rVV10 predicts that substitutional sodium on the titanium site in 1T-TiS₂ (space group P3̄m1) (1 in 9) has a substitution energy of 4.60 eV.
PBEsol gives the (100) surface plane of tetragonal Ni₂ZrGe₂ (space group I4/mmm) (7.6 Å film) a surface energy of 2.10 J/m2.
r²SCAN+D3(BJ) gives substitutional indium on the gallium site (site 4 of 5) in trigonal Ga₅Al₃Te₃Se₅ (space group P3m1) (1 in 15) (remark: doubtful) a lattice constant c of 33.16 Å.
r²SCAN predicts that the (001) surface plane of orthorhombic Sr₂Pd (space group Pnma) (4.8 Å film) has a surface energy of 0.28 J/m2.
PBEsol predicts that a neutral cobalt-site vacancy (next to 4 Co and 8 Ni) in orthorhombic CoNi (space group Pmmn) (24-atom cell) has a density of states within about 0.4 eV of the Fermi level of 1.086 states/eV per atom, a spin polarisation near the Fermi level of -63.95 %, a net spin moment of the cell of 26.05 μB and a largest spin moment on one atom of 1.722 μB.
r²SCAN predicts that the (11-20) surface of BaCu (space group R-3m) (6.6 Å film) has a work function of 2.47 eV. In the lab, BaCu (P63/mmc) shows a work function of 2.5 eV.
TM predicts that tetragonal Mg₂PdH₄ (space group I4/mmm) has a density of states within about 0.4 eV of the Fermi level of 0.103 states/eV per atom.
PBEsol gives Si substituting for P in KH2CoPO5 (space group Pmn21) (1 in 4) a substitution energy of -0.29 eV.